Sn3Ge4C in P3m1, -1% uniaxial strain along [0001] by r2SCAN → a-axis length 4.057 angstrom, cell length c 13.39 angstrom, ρ_calc 5.731 g/cm^3, average distance from each atom to its closest neighbor 2.384 angstrom, minimum distance from C to its nearest neighbors 2.009 angstrom, longest C–neighbour distance in the first coordination sphere 2.009 angstrom
ScAg2InO4 in P-3m1 by r2SCAN → a-axis length 3.243 angstrom, cell length c 12.53 angstrom, ρ_calc 6.399 g/cm^3, average distance from each atom to its closest neighbor 2.095 angstrom
hexagonal BN, +1.2% uniaxial strain along [1-100] by r2SCAN+rVV10 → a-axis length 2.523 angstrom, cell length c 6.457 angstrom, ρ_calc 2.332 g/cm^3, average distance from each atom to its closest neighbor 1.448 angstrom, minimum distance from B to its nearest neighbors 1.448 angstrom, longest B–neighbour distance in the first coordination sphere 1.458 angstrom [experiment: unstrained BN (hexagonal, P63/mmc): a = 2.5, c = 6.66 Å (298 K); unstrained BN (layered, graphite-like, P63/mmc): density 2.25 g/cm³]
alpha-quartz SiO2 in P3221, no. 154 by PBEsol → a-axis length 4.958 angstrom, cell length c 5.453 angstrom, ρ_calc 2.578 g/cm^3, average distance from each atom to its closest neighbor 1.621 angstrom [experiment: a = 4.914, c = 5.406 Å (diffraction), density 2.65 g/cm³ (β-quartz (low-temperature form, trigonal), 293 K)]
NbCoPd in Imm2 by r2SCAN → a-axis length 3.076 angstrom, b-axis lattice constant 3.260 angstrom, cell length c 8.613 angstrom, ρ_calc 9.934 g/cm^3, average distance from each atom to its closest neighbor 2.584 angstrom
Ti3Mg2 in R-3m, -2.4% biaxial strain in the (0001) plane by r2SCAN → a-axis length 4.629 angstrom, cell length c 14.82 angstrom, ρ_calc 3.482 g/cm^3, average distance from each atom to its closest neighbor 2.844 angstrom, minimum distance from Ti to its nearest neighbors 2.831 angstrom, longest Ti–neighbour distance in the first coordination sphere 3.016 angstrom
WTiSe3Te in P3m1, no. 156 by rVV10 → a-axis length 3.462 angstrom, cell length c 26.79 angstrom, ρ_calc 7.120 g/cm^3, average distance from each atom to its closest neighbor 2.639 angstrom, minimum distance from Te to its nearest neighbors 2.776 angstrom, longest Te–neighbour distance in the first coordination sphere 2.782 angstrom
Ga5AlP4As2 in P3m1, no. 156 by HSE06 → a-axis length 3.912 angstrom, cell length c 19.50 angstrom, ρ_calc 4.173 g/cm^3, average distance from each atom to its closest neighbor 2.350 angstrom, minimum distance from Al to its nearest neighbors 2.405 angstrom, longest Al–neighbour distance in the first coordination sphere 2.526 angstrom
GaAlNP in Pmc21, no. 26 by r2SCAN → a-axis length 3.515 angstrom, b-axis lattice constant 6.047 angstrom, cell length c 5.683 angstrom, ρ_calc 3.896 g/cm^3, average distance from each atom to its closest neighbor 2.042 angstrom
TiHfTaSe6 in P3m1 by r2SCAN+rVV10 → a-axis length 3.599 angstrom, cell length c 18.53 angstrom, ρ_calc 7.040 g/cm^3, average distance from each atom to its closest neighbor 2.604 angstrom
Li3H3I2ClBr3 in Cm, +1% biaxial strain in the (001) plane by r2SCAN → a-axis length 7.351 angstrom, b-axis lattice constant 12.89 angstrom, cell length c 7.553 angstrom, ρ_calc 2.908 g/cm^3, average distance from each atom to its closest neighbor 2.004 angstrom, minimum distance from Br to its nearest neighbors 2.416 angstrom
NiTe2 in Pnnm, no. 58 by r2SCAN → a-axis length 5.358 angstrom, b-axis lattice constant 6.491 angstrom, cell length c 3.928 angstrom, ρ_calc 7.632 g/cm^3, average distance from each atom to its closest neighbor 2.612 angstrom [experiment: NiTe2 (melonite, P-3m1): density 7.575 g/cm³ (X-ray density)]
ordered Ta1.5Nb1.5Pt in Pmm2, no. 25 by r2SCAN → a-axis length 5.136 angstrom, b-axis lattice constant 5.197 angstrom, cell length c 5.171 angstrom, ρ_calc 14.58 g/cm^3, average distance from each atom to its closest neighbor 2.646 angstrom
HfW2O8 in P-3m1, no. 164, -1.6% biaxial strain in the (0001) plane by HSE06+D3 → a-axis length 5.750 angstrom, cell length c 6.367 angstrom, ρ_calc 6.140 g/cm^3, average distance from each atom to its closest neighbor 1.787 angstrom, minimum distance from W to its nearest neighbors 1.723 angstrom, longest W–neighbour distance in the first coordination sphere 1.788 angstrom
Rb2CsNbO4 in I-42m by PBEsol → a-axis length 6.156 angstrom, cell length c 10.34 angstrom, ρ_calc 3.907 g/cm^3, average distance from each atom to its closest neighbor 2.222 angstrom
monoclinic Cu2GeS3 by PBEsol → a-axis length 6.383 angstrom, b-axis lattice constant 11.12 angstrom, cell length c 6.418 angstrom, ρ_calc 4.569 g/cm^3, average distance from each atom to its closest neighbor 2.240 angstrom, lattice angle β of the conventional cell 109.2 deg [experiment: a = 6.439, b = 11.307, c = 6.42 Å (polycrystal, powder XRD, on the paper's own axes), density 4.36 g/cm³]
Li3MoO3F3 in R3, no. 146 by r2SCAN → a-axis length 5.041 angstrom, cell length c 13.87 angstrom, ρ_calc 3.621 g/cm^3, average distance from each atom to its closest neighbor 1.883 angstrom, minimum distance from F to its nearest neighbors 1.956 angstrom, longest F–neighbour distance in the first coordination sphere 2.130 angstrom
Sr2Cu2ZnO2S2 in I4/mmm by r2SCAN → a-axis length 3.991 angstrom, cell length c 17.77 angstrom, ρ_calc 5.443 g/cm^3, average distance from each atom to its closest neighbor 2.310 angstrom [experiment: a = 4.008, c = 17.72 Å (powder X-ray diffraction)]
PdAuCuSn2 in P3m1, no. 156 by r2SCAN → a-axis length 4.419 angstrom, cell length c 5.577 angstrom, ρ_calc 10.64 g/cm^3, average distance from each atom to its closest neighbor 2.685 angstrom
MgTa2O6 in P42/mnm, no. 136, +3% biaxial strain in the (001) plane by r2SCAN → a-axis length 4.866 angstrom, cell length c 9.047 angstrom, ρ_calc 7.476 g/cm^3, average distance from each atom to its closest neighbor 1.994 angstrom, minimum distance from O to its nearest neighbors 1.971 angstrom, longest O–neighbour distance in the first coordination sphere 2.166 angstrom [experiment: unstrained MgTa2O6 (trirutile, P42/mnm): a = 4.719, c = 9.2 Å]
orthorhombic SnS in Pnma, no. 62 by r2SCAN → a-axis length 11.34 angstrom, b-axis lattice constant 3.955 angstrom, cell length c 4.548 angstrom, ρ_calc 4.910 g/cm^3, average distance from each atom to its closest neighbor 2.638 angstrom, minimum distance from Sn to its nearest neighbors 2.638 angstrom [experiment: a = 11.19, b = 3.98, c = 4.33 Å (295 K, synchrotron powder XRD, on the paper's own axes), density 5.08 g/cm³ (288 to 298 K)]
Cd2SSe in P-4m2 by r2SCAN → a-axis length 4.251 angstrom, cell length c 6.006 angstrom, ρ_calc 5.138 g/cm^3, average distance from each atom to its closest neighbor 2.582 angstrom, min. NN distance for Cd 2.562 angstrom
Ru2AgCu3 in Amm2, no. 38, at 3 GPa by r2SCAN → a-axis length 4.431 angstrom, b-axis lattice constant 2.507 angstrom, cell length c 14.24 angstrom, ρ_calc 10.51 g/cm^3, average distance from each atom to its closest neighbor 2.507 angstrom, minimum distance from Ru to its nearest neighbors 2.507 angstrom
Pb3CdSSe3 in Imm2, no. 44, -0.5% biaxial strain in the (001) plane by r2SCAN+rVV10 → a-axis length 4.082 angstrom, b-axis lattice constant 8.507 angstrom, cell length c 12.29 angstrom, ρ_calc 7.803 g/cm^3, average distance from each atom to its closest neighbor 2.774 angstrom, minimum distance from Pb to its nearest neighbors 2.693 angstrom
Sn2ZrSe6 in R-3, no. 148, -1.2% biaxial strain in the (0001) plane by r2SCAN+D3(BJ) → a-axis length 6.553 angstrom, cell length c 18.93 angstrom, ρ_calc 5.677 g/cm^3, average distance from each atom to its closest neighbor 2.700 angstrom, minimum distance from Se to its nearest neighbors 2.699 angstrom, longest Se–neighbour distance in the first coordination sphere 2.711 angstrom
AlSiS in R-3m, no. 166 by r2SCAN+D3(BJ) → a-axis length 3.689 angstrom, cell length c 32.45 angstrom, ρ_calc 2.271 g/cm^3, average distance from each atom to its closest neighbor 2.321 angstrom, minimum distance from Al to its nearest neighbors 2.335 angstrom, longest Al–neighbour distance in the first coordination sphere 2.419 angstrom
Al4P2AsSb in Pmm2, no. 25, at 1 GPa by r2SCAN → a-axis length 4.009 angstrom, b-axis lattice constant 8.030 angstrom, cell length c 5.666 angstrom, ρ_calc 3.337 g/cm^3, average distance from each atom to its closest neighbor 2.426 angstrom, minimum distance from As to its nearest neighbors 2.427 angstrom
CaPt3P in I4mm, no. 107 by r2SCAN → a-axis length 4.011 angstrom, cell length c 10.82 angstrom, ρ_calc 12.52 g/cm^3, average distance from each atom to its closest neighbor 2.418 angstrom
Hf3TaN4 in Pmm2 by r2SCAN → a-axis length 3.094 angstrom, b-axis lattice constant 5.455 angstrom, cell length c 5.366 angstrom, ρ_calc 14.17 g/cm^3, average distance from each atom to its closest neighbor 2.234 angstrom, minimum distance from Hf to its nearest neighbors 2.246 angstrom
Zr2PbGeS6Se2 in Cm, no. 8, at 3 GPa by r2SCAN+D3(BJ) → a-axis length 13.38 angstrom, b-axis lattice constant 3.651 angstrom, cell length c 10.63 angstrom, ρ_calc 5.197 g/cm^3, average distance from each atom to its closest neighbor 2.374 angstrom, minimum distance from Ge to its nearest neighbors 2.352 angstrom
CdZn3Se3Te in Pmm2, no. 25 by HSE06 → a-axis length 4.183 angstrom, b-axis lattice constant 4.184 angstrom, cell length c 11.88 angstrom, ρ_calc 5.377 g/cm^3, average distance from each atom to its closest neighbor 2.531 angstrom, minimum distance from Cd to its nearest neighbors 2.645 angstrom
zinc-blende Si0.5Ge0.5 by r2SCAN → a-axis length 5.544 angstrom, ρ_calc 3.926 g/cm^3, average distance from each atom to its closest neighbor 2.400 angstrom, minimum distance from Ge to its nearest neighbors 2.400 angstrom, longest Ge–neighbour distance in the first coordination sphere 2.400 angstrom